Calculated properties

We ran DFT (PBEsol) on tetragonal TbScGe [#139] and found that its mean atomic volume is 23 Å³/atom. When monoclinic CdInGaSe<sub>2</sub>Te<sub>2</sub> [#5] is calculated with PET-OMat-S (machine-learned potential), the mean atomic volume is 32 Å³/atom. When rhombohedral ordered Hf<sub>2</sub>Al<sub>0.75</sub>Ga<sub>0.25</sub>N [#166] is calculated with DFT (r2SCAN), the mean atomic volume is 16 Å³/atom. We ran DFT (r2SCAN) on monoclinic SrPbTa<sub>2</sub>O<sub>7</sub> [#5] and found that its mean atomic volume is 18 Å³/atom. When monoclinic BeTlCl<sub>3</sub> [#12] is calculated with DFT (PBEsol), the mean atomic volume is 24 Å³/atom. When monoclinic ordered Hf<sub>0.8</sub>Zr<sub>0.2</sub>Se<sub>2</sub> [#12] is calculated with PET-OMAD-S+D3(BJ) (machine-learned potential), the mean atomic volume is 23 Å³/atom. When Ba2In2AsP [Pmn21] is calculated with SevenNet-0 (machine-learned potential), the mean atomic volume is 32 Å³/atom. We ran SevenNet-0 (machine-learned potential) on orthorhombic Pt<sub>4</sub>Se<sub>3</sub>SO<sub>16</sub> [#44] (remark: doubtful: it relaxed to a cell whose proportions differ from the given one's by over 8%) and found that its mean atomic volume is 13 Å³/atom. When luzonite Al<sub>0.25</sub>Ga<sub>0.75</sub>As [#215] is calculated with DFT (r2SCAN), the mean atomic volume is 23 Å³/atom. Measurements on Ti (Im-3m) find a volume of 17.68 Å³/atom (298 K, diffraction). When cubic Ti [#229] is calculated with EAM (force field), the mean atomic volume is 18 Å³/atom. When monoclinic Cs<sub>2</sub>CdAsH [#11] is calculated with hybrid DFT (HSE06), the mean atomic volume is 35 Å³/atom. We ran hybrid DFT (HSE06) on orthorhombic ordered LaAl<sub>2</sub>Sn<sub>1.5</sub>Si<sub>0.5</sub> [#38] and found that its mean atomic volume is 24 Å³/atom. We ran PET-OMat-S (machine-learned potential) on monoclinic Fe<sub>4</sub>PtPd [#10] and found that its mean atomic volume is 13 Å³/atom. We ran PET-MAD-S 1.6+D3(BJ) (machine-learned potential) on monoclinic KHgSe [#12] and found that its mean atomic volume is 30 Å³/atom. We ran PET-OMat-S (machine-learned potential) on tetragonal La<sub>3</sub>Co<sub>2</sub>Si<sub>2</sub>N<sub>3</sub> [#139] and found that its mean atomic volume is 16 Å³/atom. When monoclinic BaSnNb<sub>2</sub>O<sub>8</sub> [#12] is calculated with DFT (r2SCAN), the mean atomic volume is 17 Å³/atom. When rhombohedral In<sub>3</sub>Te [#166] is calculated with PET-MAD-S 1.6 (machine-learned potential), the mean atomic volume is 30 Å³/atom. When monoclinic LaY<sub>3</sub>Bi<sub>2</sub>AsTe [#12] is calculated with DFT (r2SCAN), the mean atomic volume is 31 Å³/atom. When monoclinic Pb<sub>4</sub>SnSe<sub>4</sub>Te [#8] is calculated with DFT (r2SCAN), the mean atomic volume is 30 Å³/atom. When triclinic ordered Sr<sub>0.5</sub>Ca<sub>2.5</sub>IrO<sub>6</sub> [#1] is calculated with DFT (PBEsol) (remark: doubtful), the mean atomic volume is 14 Å³/atom. We ran SevenNet-0 (machine-learned potential) on monoclinic MgSbSe<sub>2</sub>Br [#12] and found that its mean atomic volume is 28 Å³/atom. We ran MACE-MPA-0 (machine-learned potential) on orthorhombic Zr<sub>3</sub>GaN [#63] and found that its mean atomic volume is 17 Å³/atom. We ran DFT (PBEsol) on tetragonal ordered Cs<sub>0.5</sub>Rb<sub>0.5</sub>CdSb [#99] and found that its mean atomic volume is 34 Å³/atom. When tetragonal Sc<sub>4</sub>AsTe<sub>4</sub> [#87] is calculated with HISS, the mean atomic volume is 27 Å³/atom. We ran PET-OMAD-S (machine-learned potential) on monoclinic ordered MgGeSb<sub>0.5</sub>AsP<sub>0.5</sub> [#5] and found that its mean atomic volume is 25 Å³/atom. When trigonal SbTeBr [#156] is calculated with optB86b-vdW, the mean atomic volume is 33 Å³/atom. We ran PET-OMAD-S (machine-learned potential) on monoclinic ordered Ga<sub>0.2</sub>Al<sub>0.8</sub>P<sub>0.2</sub>As<sub>0.8</sub> [#8] and found that its mean atomic volume is 22 Å³/atom. We ran DFT-LDA on orthorhombic ordered Sr<sub>0.5</sub>Ca<sub>0.5</sub>Ag<sub>2</sub>GeS<sub>4</sub> [#16] and found that its mean atomic volume is 21 Å³/atom. When monoclinic FeCo<sub>2</sub>Ni<sub>2</sub> [#8] is calculated with MACE-MPA-0 (machine-learned potential), the mean atomic volume is 11 Å³/atom. When monoclinic Rh<sub>2</sub>PtAl<sub>4</sub> [#12] is calculated with r²SCAN+rVV10, the mean atomic volume is 15 Å³/atom. When orthorhombic VMoSi<sub>4</sub> [#67] is calculated with DFT-LDA, the mean atomic volume is 13 Å³/atom. We ran DFT (PBEsol) on tetragonal ordered Zr<sub>0.5</sub>Hf<sub>0.5</sub>O<sub>2</sub> [#88] and found that its mean atomic volume is 11 Å³/atom.